| formula | symmetry | system | functional | remark | result | lab value |
|---|---|---|---|---|---|---|
| Hf₃SSe₅ | Cm | 2D sheet, 1L | PBE+D3(BJ) | - | ionization potential 5.5 eV | - |
| ordered Ge₀.₇₅Si₀.₂₅ | P6₃mc | Ga(Ge) (next to 4 Ge), 1 out of 24 | WC | - | computed gap between filled and empty levels 0.000 eV | - |
| 6R-TaS₂ | - | P(S) (site 4 of 4), 1 out of 16 | optB88-vdW | - | density of states within about 0.4 eV of the Fermi level 0.514 states/eV per atom | - |
| ordered Mg₀.₅Zn₀.₅F₂ | I4₁md | - | vdW-DF-cx | doubtful | hole mass (harmonic mean over directions) 2.916 m_e | - |
| TiSSe | P6₃mc | 2D sheet, 4L | DFT-LDA | - | work function 5.7 eV | - |
| HfPtS₄ | P2/m | 2D sheet, 1L | r²SCAN+rVV10 | doubtful: the cell's symmetry or starting geometry may have kept it from a lower structure | computed smallest direct gap 1.371 eV | - |
| Sr₃ZrHf₂O₉ | Cmmm | - | DFT (PBEsol) | - | electron effective mass 0.48 m_e | - |
| rock-salt MgS | Fm3̄m | (001) face, t_film = 12.9 Å | DFT-LDA | doubtful: it includes the strain energy of another functional's geometry | surface energy 0.6 J/m2 | - |
| Janus SnSSe | P3m1 | sheet, 2 layers | HSE06@PBE | - | computed smallest direct gap 1.883 eV | - |
| CoNiSi₂ | Pmn2₁ | Sb(Si) (site 2 of 2), 6.25% Sb-doped, at a (100) biaxial strain of -1.5% (ordered structure's axes) | DFT (PBEsol) | - | density of states within about 0.4 eV of the Fermi level 0.314 states/eV per atom | - |
| CSi3 | P3m1 | (11-20) surface, 5.1 Å film | DFT (PBE) | - | mean distance to the nearest neighbour 1.980 Å; distance between the film's outermost nuclei 4.401 Å; shortest distance between two atoms 1.801 Å | - |
| Sc₃NSe₃ | P6̄2m | C(N), C doping level: 25% | PBE+D3(BJ) | - | density of states within about 0.4 eV of the Fermi level 0.167 states/eV per atom | - |
| η-AuSn4 | Ccce | - | SevenNet-l3i5 (machine-learned potential) | - | volume 26 Å³/atom | AuSn4 (Aea2): volume 24.84 Å³/atom (diffraction) |
| grattarolaite (Fe₃PO₇) | - | neutral Va(O) (2-fold site), 33 atoms/cell | PBE+U | not the ground state | net spin moment of the cell 44.99 μB; largest spin moment on one atom 4.283 μB | - |
| HgIn₂ | I4/mmm | (100) face, t_film = 6.8 Å | DFT (PBEsol) | - | surface energy 0.5 J/m2 | - |
| InGaSeTe | R3m | sheet, 1 layer | PET-MAD-S 1.6+D3(BJ) (machine-learned potential) | - | formation energy -0.5 eV/atom | - |